{"formula": "BeBrCl", "sg": "Ima2", "xc": "rev-vdW-DF2", "average volume per atom [Å3/atom]": 24}
{"formula": "ZnCd3Ge2Si2O12", "sg": "P1", "xc": "MACE-MPA-0 (machine-learned potential)", "average volume per atom [Å3/atom]": 10}
{"formula": "In2GaSb3", "sg": "I-4m2", "xc": "GGA-PBE", "average volume per atom [Å3/atom]": 34}
{"formula": "CaMn2Ge2", "sg": "I4/mmm", "xc": "GGA-PBEsol", "average volume per atom [Å3/atom]": 17, "experimental value": "volume 18.92 Å³/atom (diffraction)"}
{"formula": "CdHgTe2", "sg": "P3m1", "xc": "Stillinger-Weber (force field)", "average volume per atom [Å3/atom]": 34}
{"formula": "Mg4SiGe", "sg": "P4/mmm", "xc": "GGA-PBE", "average volume per atom [Å3/atom]": 22}
{"formula": "MgCd2Cl6", "sg": "P-31m", "xc": "r2SCAN+D3(BJ)", "average volume per atom [Å3/atom]": 24}
{"formula": "YGaO3", "sg": "R3c", "xc": "MACE-MPA-0 (machine-learned potential)", "average volume per atom [Å3/atom]": 12}
{"formula": "Li2AgNbS4", "sg": "P-42m", "xc": "PET-MAD-S 1.6+D3(BJ) (machine-learned potential)", "average volume per atom [Å3/atom]": 27}
{"formula": "AuAsTe2", "sg": "P3m1", "xc": "GGA-PBEsol", "average volume per atom [Å3/atom]": 31}
{"formula": "layered lithium niobite", "xc": "GGA-PBE", "average volume per atom [Å3/atom]": 10, "experimental value": "volume 9.66 Å³/atom (diffraction)"}
{"formula": "SrCd2As2", "sg": "P-3m1", "xc": "GGA-PBE", "average volume per atom [Å3/atom]": 26}
{"formula": "TaGe2Sb", "sg": "R3m", "xc": "PET-OMat-S (machine-learned potential)", "remark": "doubtful: it relaxed to a cell whose proportions differ from the given one's by over 8%", "average volume per atom [Å3/atom]": 21}
{"formula": "Ti2NbMoSi8", "sg": "C222", "xc": "GGA-PBE", "average volume per atom [Å3/atom]": 14}
{"formula": "HfSn3O8", "sg": "C2/m", "xc": "SevenNet-l3i5 (machine-learned potential)", "average volume per atom [Å3/atom]": 13}
{"formula": "Hg4Zn2SeS2Te3", "sg": "Pm", "xc": "PET-OMAD-S (machine-learned potential)", "average volume per atom [Å3/atom]": 28}
{"formula": "MgZn2-type BaMg2", "xc": "GGA-PBEsol", "average volume per atom [Å3/atom]": 32, "experimental value": "volume 34.16 Å³/atom (diffraction)"}
{"formula": "CsKH2F4", "sg": "I422", "xc": "PET-MAD-S 1.6 (machine-learned potential)", "average volume per atom [Å3/atom]": 16}
{"formula": "CsRb", "sg": "Pm-3m", "xc": "GGA-PBE", "average volume per atom [Å3/atom]": 103}
{"formula": "Sn3GeC4", "sg": "Pm", "xc": "GGA-PBE", "average volume per atom [Å3/atom]": 16}
{"formula": "MnFeB2", "sg": "Pmc21", "xc": "MACE-MPA-0 (machine-learned potential)", "average volume per atom [Å3/atom]": 8}
{"formula": "zinc-blende carborundum", "xc": "GGA-PBE", "average volume per atom [Å3/atom]": 10, "experimental value": "volume 10.35 Å³/atom (diffraction)"}
{"formula": "Ge7C", "sg": "P-43m", "xc": "GGA-PBE", "average volume per atom [Å3/atom]": 21}
{"formula": "Si2GeN4", "sg": "P21/m", "xc": "PET-OMat-S (machine-learned potential)", "average volume per atom [Å3/atom]": 11}